{"compound": "trigonal MoHfCaO₆", "space_group": "No. 149", "method": "r²SCAN", "volume [Å³ per atom]": 13.3}
{"compound": "Mo2SSe3", "space_group": "Pmn21", "system": "-0.8% biaxial strain in the (001) plane", "method": "r²SCAN+D3(BJ)", "remark": "doubtful", "mean electron effective mass [electron masses]": 0.56}
{"compound": "hexagonal AlCrNbC", "space_group": "No. 187", "system": "+2.4% biaxial strain in the (11-20) plane, other dimensions held", "method": "optB88-vdW", "density of states within about 0.2 eV of the Fermi level [states/eV per atom]": 0.767, "energy relative to the unstrained cell [meV/atom]": 17.86, "mean in-plane stress, positive in tension [GPa]": 8.604}
{"compound": "tetragonal CaSrTe₂", "space_group": "No. 123", "method": "GGA-PBEsol", "remark": "doubtful", "mean electron effective mass [electron masses]": 0.34}
{"compound": "orthorhombic Ti₂LaNaO₆", "space_group": "No. 38", "system": "+5.4% shear strain between [010] and [001]", "method": "r²SCAN", "mean electron effective mass [electron masses]": 0.88}
{"compound": "layered CoLiO₂", "space_group": "No. 166", "method": "GGA-PBE", "volume [Å³ per atom]": 8.2, "measured": "volume 8.04 Å³/atom (298 K, diffraction)"}
{"compound": "rhombohedral Sb", "space_group": "No. 166", "method": "GGA-PBE", "volume [Å³ per atom]": 31.8, "measured": "volume 30.20 Å³/atom (diffraction)"}
{"compound": "CdI2-type TiTe₂", "system": "+2.4% uniaxial strain along [1-100]", "method": "LDA", "volume [Å³ per atom]": 25.7, "measured": "unstrained TiTe2 (P-3m1): volume 26.76 Å³/atom (diffraction)"}
{"compound": "rhombohedral KO₃Br", "space_group": "No. 160", "system": "-3% biaxial strain in the (0001) plane, other dimensions held", "method": "GGA-PBE", "remark": "without LO-TO splitting", "highest zone-center phonon frequency [cm⁻¹]": 762}
{"compound": "cubic TiTaCa₂O₆", "space_group": "No. 225", "method": "MACE-MPA-0 (machine-learned potential)", "formation energy [eV per atom]": -3.12}
{"compound": "orthorhombic Ni₅CoPtMn", "space_group": "No. 47", "method": "SevenNet-0 (machine-learned potential)", "shear modulus (Hill average) [GPa]": 57.73, "Young's modulus (Hill average) [GPa]": 157.4, "Poisson's ratio (Hill average)": 0.363, "longitudinal speed of sound in a polycrystal [km/s]": 5.006, "transverse speed of sound in a polycrystal [km/s]": 2.320, "elastic Debye temperature [K]": 343.1}
{"compound": "tetragonal GaInCu₂Se₄", "space_group": "No. 82", "method": "PET-OMat-S (machine-learned potential)", "volume [Å³ per atom]": 24.0}
{"compound": "monoclinic CoNiB₂", "space_group": "No. 11", "system": "-1% uniaxial strain along [100]", "method": "GGA-PBEsol", "lattice constant a [Å]": 3.842, "lattice constant b [Å]": 2.972, "lattice constant c [Å]": 5.378, "density [g/cm³]": 7.532, "mean distance to the nearest neighbour [Å]": 1.931, "shortest distance from Co to its first shell of neighbours [Å]": 2.071}
{"compound": "Ni3Cu", "space_group": "I4/mmm", "method": "EAM (force field)", "energy relative to the R-3m structure [meV/atom]": -13.65}
{"compound": "monoclinic Ta₅Hf₃Si₈", "space_group": "No. 6", "method": "PET-MAD-S 1.6 (machine-learned potential)", "formation energy [eV per atom]": -0.62}
{"compound": "NbMo", "space_group": "R-3m", "method": "WC", "formation energy [eV per atom]": 0.26}
{"compound": "rhombohedral Al₃GaN₄", "space_group": "No. 166", "system": "+0.75% biaxial strain in the (11-20) plane", "method": "MACE-MPA-0 (machine-learned potential)", "volume [Å³ per atom]": 8.8}
{"compound": "A-type Sc₂O₃", "method": "GGA-PBEsol", "lowest optical phonon at the zone centre (negative if imaginary) [cm⁻¹]": 186.9, "mean electronic relative permittivity": 5.195, "measured": "Sc2O3 (Ia-3): electronic permittivity 3.96 (square of refractive index)"}
{"compound": "monoclinic Mo₂WAl", "space_group": "No. 10", "system": "-1.6% biaxial strain in the (100) plane", "method": "r²SCAN", "lattice constant a [Å]": 2.740, "lattice constant b [Å]": 4.328, "lattice constant c [Å]": 5.228, "density [g/cm³]": 10.98, "mean distance to the nearest neighbour [Å]": 2.646, "shortest distance from W to its first shell of neighbours [Å]": 2.669}
{"compound": "orthorhombic NbTi₂HfO₈", "space_group": "No. 44", "method": "WC", "remark": "doubtful: it includes the strain energy of another functional's geometry", "formation energy [eV per atom]": -3.18}
{"compound": "Na2NbNO6", "space_group": "R32", "system": "at 2.5 GPa", "method": "SevenNet-l3i5 (machine-learned potential)", "volume [Å³ per atom]": 13.8}
{"compound": "rhombohedral GaInN₂", "space_group": "No. 160", "system": "+1.5% biaxial strain in the (0001) plane", "method": "revPBE+D3", "energy relative to the unstrained cell [meV/atom]": 5.133, "mean in-plane stress, positive in tension [GPa]": 3.850}
{"compound": "monoclinic MnMgOS", "space_group": "No. 8", "method": "r²SCAN", "remark": "doubtful: it includes the strain energy of another functional's geometry", "formation energy [eV per atom]": -1.74}
{"compound": "orthorhombic MoTi", "space_group": "No. 65", "method": "GGA-PBE", "volume [Å³ per atom]": 16.0}
{"compound": "TaNbP2", "space_group": "Imm2", "system": "-1% biaxial strain in the (010) plane", "method": "LDA", "lowest optical phonon at the zone centre (negative if imaginary) [cm⁻¹]": 162.0}
{"compound": "rhombohedral SiSn", "space_group": "No. 160", "system": "-2% biaxial strain in the (0001) plane", "method": "GGA-PBEsol", "hole mass (harmonic mean over directions) [m_e]": 0.115, "energy relative to the unstrained cell [meV/atom]": 10.11, "mean in-plane stress, positive in tension [GPa]": -3.083}
{"compound": "hexagonal SiC", "space_group": "No. 194", "method": "r²SCAN", "density of states within about 0.2 eV of the Fermi level [states/eV per atom]": 0.108}
{"compound": "moganite (SiO₂)", "system": "-1% uniaxial strain along [001]", "method": "PET-OMat-S (machine-learned potential)", "energy relative to the unstrained cell [meV/atom]": 0.171, "uniaxial stress, positive in tension [GPa]": -0.558}
{"compound": "rhombohedral Co₄Mn₂GeSb", "space_group": "No. 166", "method": "LDA", "volume [Å³ per atom]": 11.8}
{"compound": "NbMo2CN2", "space_group": "P3m1", "method": "GGA-PBE", "formation energy [eV per atom]": -0.49}
{"compound": "cubic CrTi₃N₄", "space_group": "No. 221", "method": "vdW-DF-C09", "volume [Å³ per atom]": 9.2}
{"compound": "hexagonal TaLiF₃", "space_group": "No. 194", "method": "r²SCAN", "volume [Å³ per atom]": 17.2}